First-principles data

Ga2Al4O9 [P-3c1] | r²SCAN+rVV10 | formation energy from the elements: -2.95 eV per atom
Ca7HgGe16O40 [P1] | hybrid DFT (HSE06) | formation energy from the elements: -2.04 eV per atom
AsN9(101) [P2_1/c] | r²SCAN+rVV10 | surface energy: 0.20 J/m2
Pt7Sb [Fm-3m] | DFT (r2SCAN) | modulus of elasticity in shear: 33 GPa | Young modulus: 94 GPa
CaZn2As2 [P-3m1] | rev-vdW-DF2 | formation energy from the elements: -0.69 eV per atom
dinickel orthosilicate (Ni2SiO4) [Fd-3m] | r²SCAN+U | mean atomic volume: 9.3 Å^3/atom [expt.: volume 9.30 Å³/atom (293 K, diffraction)]
Sr2Nb5O9 [P4/mmm] | r²SCAN+rVV10 | calculated bandgap: 0.00 eV
CaAs2O6 [P-31m] | r²SCAN+rVV10 | vertical energy gap from the conduction band edge to the next band up: 1.70 eV | minimum splitting between the top two valence bands near the VBM: 0.02 eV | mh* along the lightest direction: 3.51 m_0 | maximum eigenvalue of the hole effective-mass tensor: 8.13 m_0 | magnitude of the exchange splitting of the valence band edge: 0.00 eV | energy separation between the highest and second-highest valence bands at the VBM k-point: 0.22 eV